Simulation summary

[PBE] ZrHfGe2O8 (Pmmm, no. 47): electron effective mass = 0.25 m_e
[MACE-MPA-0 (machine-learned potential)] Ti2CSi (R-3m, no. 166), +1.5% (10-10) biaxial strain: volume = 13.3 Å³/atom
[LDA] α-Sn (Fd-3m): mean distance to the nearest neighbour = 2.803 Å, lattice constant a = 6.474 Å, mean distance from the Sn site to its 4 nearest neighbours = 2.803 Å [measured: a = 6.49 Å (293 K, semiconducting tin)]
[PBEsol] beta-Si3N4 (P63/m, no. 176), -2.4% (0001) biaxial strain: lowest optical phonon at the zone centre (negative if imaginary) = 154.3 cm⁻¹, mean electronic relative permittivity = 4.289 [measured: unstrained Si3N4 (P63/m): electronic permittivity = 4]
[LDA] SbVS4 (P3m1, no. 156): magnetic moment = 0.17 μB/atom
[r2SCAN+rVV10] Ge2SbS2I3 (Cmcm, no. 63): calculated smallest direct gap = 0.962 eV
[PET-OMat-S (machine-learned potential)] HfTiCN (P3m1, no. 156): shear modulus (Hill average) = 60.85 GPa, Young's modulus (Hill average) = 166.5 GPa, elastic constant C11 = 382.3 GPa, elastic constant C12 = 130.0 GPa, elastic constant C13 = 70.77 GPa, elastic constant C33 = 601.5 GPa
[PBEsol] BePTe3, freestanding sheet: electron affinity = 4.53 eV
[PBEsol] RhCo4 (R-3m), +1.5% uniaxial strain along [0001], other dimensions held: mean distance to the nearest neighbour = 2.466 Å, shortest distance from Co to its first shell of neighbours = 2.450 Å, longest distance from Co to its first shell of neighbours = 2.611 Å
[PET-OMat-S (machine-learned potential)] CoRu5Si2Ge (Amm2, no. 38): bulk modulus = 231 GPa
[PBE0@PBE] ordered Si0.5Ge0.5 (C2/m, no. 12): calculated smallest direct gap = 1.615 eV
[r2SCAN] SnSi7C8 (P3m1): electron effective mass = 0.39 m_e